First-principles data

Measurements on InAs0.50Sb0.50 (alloy, zinc blende, F-43m) find a band gap of 0.11 eV (film, 5 K, magneto-infrared transmission). At the HSE06+D3(BJ) level, CuPt-ordered In2SbAs(11-20) [R3m, no. 160] (thickness t = 9.1 Å) shows a calculated electronic band gap of 1.21 eV.

At the HSE06@PBE level, β-CsCl(001) (thickness t = 13.8 Å) shows an E_vac − E_CBM of 0.85 eV.

At the r2SCAN+rVV10 level, RuPt(11-20) [P-6m2, no. 187] (thickness t = 8.2 Å) shows a density of states within about 0.2 eV of the Fermi energy of 1.360 states/eV per atom.

At the rSCAN level, MnFe3N [R-3m, no. 166] shows a magnetic moment per atom of 2.26 μ_B/atom.

At the r2SCAN meta-GGA level, Te_i× in rock-salt PbTe [Fm-3m, no. 225] (32-atom supercell) shows a largest host-atom relaxation distance of 1.303 Å.

At the AM05 level, Pb2ZrTiO6 [Pm] shows a calculated widest band gap in the vicinity of the Fermi level of 2.328 eV and a calculated energy separation between the highest filled and lowest empty states of 2.328 eV.

According to MACE-MPA-0 (machine-learned potential), In2GaAsSb2 [Imm2, no. 44] has a minimum optical phonon frequency ω_min at the Γ point (imaginary modes negative) of 47.36 cm^-1.

According to RPBE, CaHfIrZn(110) [F-43m, no. 216] (thickness t = 4.7 Å) (remark: doubtful: it includes the strain energy of another functional's geometry) has a surface energy γ of 0.84 J/m².

According to DFT (PBE), the (110) surface of HfTi3 [P4/mmm] (8.5 Å film) has a calculated electronic band gap of 0.00 eV.

According to DFT (PBEsol), Co2AlBi(001) [P21, no. 4] (thickness t = 15.0 Å) has a density of states within about 0.2 eV of the Fermi energy of 1.491 states/eV per atom.

At the SevenNet-0 (machine-learned potential) level, In3GaAlP5 [R3m, no. 160] shows a bulk elastic modulus of 63 GPa.

At the r2SCAN meta-GGA level, Ti2ZrCN2(110) [I4/mmm, no. 139] (thickness t = 4.4 Å) shows an average nearest-neighbor distance ⟨d_NN⟩ of 2.086 Å, a distance between the top and bottom atomic planes of the slab of 2.282 Å and a shortest interatomic distance d_min of 2.022 Å.

At the DFT-LDA level, Ti4AlGeC2 [P-6m2, no. 187] shows a density of states within about 0.4 eV of the Fermi energy of 0.387 states/eV per atom.

According to DFT (PBE), Zn3CdS4 [P-43m] has a bulk elastic modulus of 65 GPa.

At the HSE06@PBE level, the (100) surface of YAl2N3 [P21/m] (11.1 Å film) shows a calculated electronic band gap of 0.73 eV.

According to DFT (PBE), InSc3O6 [R3, no. 146] has a m_e* of 0.62 mₑ.